With PBEsol+DMFT, we obtain for VW (Fd-3m, No. 227) (at the lattice parameters of TaW) a calculated band gap of 0.0 eV. Calculations on Mg2NiO3 (Immm, No. 71) with PBE0-1/3 yield a calculated band gap of 7.2 eV. With HSE06, we obtain for Sc6CuAuIn4 (I4/mmm, No. 139) ((001) plane strained biaxially by +1.5%) a calculated band gap of 0.0 eV. Calculations on Fe3RuPt4 (I4/mmm) with HSE06 (remark: not the ground state) yield a calculated band gap of 0.0 eV. With HSE12s, we obtain for SrPd2As2 (I4/mmm, No. 139) a calculated band gap of 0.0 eV. Experiment gives SrPd2As2 (I4/mmm) a band gap of 0 eV (a metal, no gap). Calculations on Al5C3N (P63mc, No. 186) ((10-10) plane strained biaxially by -1.5%) with HSE06 yield a calculated band gap of 1.4 eV. When unstrained Al5C3N (alloy, P63/mmc) is measured, the band gap is 2.2 eV. With SCAN, we obtain for Mo2CuAl (I4/mmm, No. 139) (at the lattice parameters of V2CuAl) a calculated band gap of 0.0 eV. Calculations on Ba2Au4ZnGaIn2 (C222) with r²SCAN yield a calculated band gap of 0.0 eV. Calculations on Cs3RbK2Au3Cl3 (Cm, No. 8) with DD-r2SCANH yield a calculated band gap of 4.5 eV. With HSE06, we obtain for Ba2CuAgO3 (Cm, No. 8) a calculated band gap of 3.2 eV. With HISS+SOC, we obtain for Al2Si2O7 (C2/m, No. 12) a calculated band gap of 8.5 eV. Calculations on MgGeAsP (I212121) with DD-RSH-CAM yield a calculated band gap of 2.0 eV.